First-principles data

Calculations on trigonal Mn-Fe-Co compound MnFeCo (P3m1) with MEAM (force field) (remark: without LO-TO splitting) yield a highest optical phonon frequency at Γ of 259 1/cm.
Calculations on orthorhombic Ag-In-Bi compound AgInBi2 (Immm) ((001) plane strained biaxially by +2%) with PET-OMAD-S (machine-learned potential) yield an energy difference ΔE with respect to the unstrained lattice of 3.231 meV per atom and an average in-plane normal stress (+ tensile, − compressive) of 0.943 GPa.
Calculations on HfN (F-43m) with TPSS (remark: doubtful: it includes the strain energy of another functional's geometry) yield a relative energy vs. the P63/mmc polymorph of 298.3 meV per atom.
Calculations on hexagonal Cu-Sn compound Cu3Sn (P63/mmc) ((0001) plane strained biaxially by -3%) with DFT-PBEsol yield a density of states within about 0.2 eV of the Fermi energy of 0.261 states/eV per atom.
Calculations on trigonal Mo2SSe3 (P3m1) with DFT (LDA) yield an effective mass of electrons of 0.53 m₀.
With DFT-PBE, we obtain for cubic MoSBr (F-43m) an E_f of -0.82 eV atom⁻¹.
Calculations on TaZr2NbSi4 (Pmmm) with DFT (LDA) (remark: doubtful: it includes the strain energy of another functional's geometry) yield an E_f of -0.45 eV atom⁻¹.
Calculations on MgB2Ge2 (Pnnm) with DFT-PBEsol (remark: doubtful) yield a density of states within about 0.2 eV of the Fermi energy of 0.143 states/eV per atom.
With DFT-r2SCAN, we obtain for tetragonal potassium lanthanum zirconium oxide KLaZr2O6 (I-42m) ((001) plane strained biaxially by +2.4%) an εzz (z normal to the (001) plane) of -1.421 %.
Calculations on tetragonal lutetium yttrium aluminum oxide Lu2YAlO6 (I4/m) with DFT-PBEsol yield an E_f of -3.16 eV atom⁻¹.
With DFT-PBE, we obtain for rutile MgF2 ((001) plane strained biaxially by +2%) a volume of 11.6 Å3/atom. As measured, unstrained MgF2 (P42/mnm) has a volume of 10.88 Å³/atom (diffraction).
With PW91, we obtain for CaF2-type NiSi2 (P = 9 GPa) a density of states within about 0.2 eV of the Fermi energy of 0.290 states/eV per atom and a mean magnitude of the group velocity on the Fermi surface of 6.555 10⁵ m/s.
With LDA (VWN), we obtain for orthorhombic MgCrPBr (Pmm2) (+4.5% [010]/[001] shear strain) a net spin moment of 1.00 Bohr magnetons per atom.
Calculations on hexagonal CsCa4AsO3 (P-6m2) with RPBE yield an orientationally averaged effective hole mass (harmonic average) of 2.101 m₀.
With mBJ, we obtain for GeSiO4 (F-43m) a calculated minimum direct energy gap of 6.696 eV.
With DFT (LDA), we obtain for orthorhombic iron cobalt nickel boride Fe2CoNiB2 (Fmm2) ((001) plane strained biaxially by +1.5%) a longest Fe–neighbour distance in the first coordination sphere of 2.657 Å and an εzz (z normal to the (001) plane) of -1.319 %.
Calculations on tetragonal lanthanum zinc vanadium oxide La2ZnVO6 (P4/mmm) with DFT-PBEsol yield an E_f of -2.71 eV atom⁻¹.
Calculations on tetragonal tungsten oxide WO3 (P-421m) (biaxially strained by +1.5% in the (001) plane, cell otherwise fixed) with DFT-PBE yield an average in-plane normal stress (+ tensile, − compressive) of 4.381 GPa.
With r²SCAN+SOC, we obtain for orthorhombic hafnium titanium nitride HfTiN (Cmmm) a density of states within about 0.2 eV of the Fermi energy of 0.425 states/eV per atom.
With MACE-MPA-0 (machine-learned potential), we obtain for rhombohedral CdPbSeTe (R3m) (remark: without LO-TO splitting) a highest optical phonon frequency at Γ of 118 1/cm.
With DFT-PBEsol, we obtain for rhombohedral Li4TaBiNb2O12 (R3) (-1.5% [0001] uniaxial strain) a cell length a of 5.198 Å, a cell length c of 27.38 Å, a calculated density of 6.184 g/cm³, a ⟨dNN⟩ of 1.950 Å, a shortest Li–X distance (X in the first shell) of 1.956 Å and a longest Li–neighbour distance in the first coordination sphere of 2.251 Å.
Calculations on trigonal hafnium titanium sulfide HfTiS4 (P3m1) with PET-OMat-S+D3(BJ) (machine-learned potential) (remark: without LO-TO splitting) yield a highest optical phonon frequency at Γ of 355 1/cm.
Calculations on tetragonal Hf3GeO8 (P-4m2) with DFT-PBEsol yield a minimum optical phonon frequency ω_min at the Γ point (imaginary modes negative) of -142.8 1/cm.
Calculations on hexagonal lutetium gallium scandium oxide Lu2GaScO6 (P-6m2) with DFT (LDA) yield a cell length a of 3.447 Å, a cell length c of 11.79 Å, a calculated density of 7.672 g/cm³ and a ⟨dNN⟩ of 2.012 Å.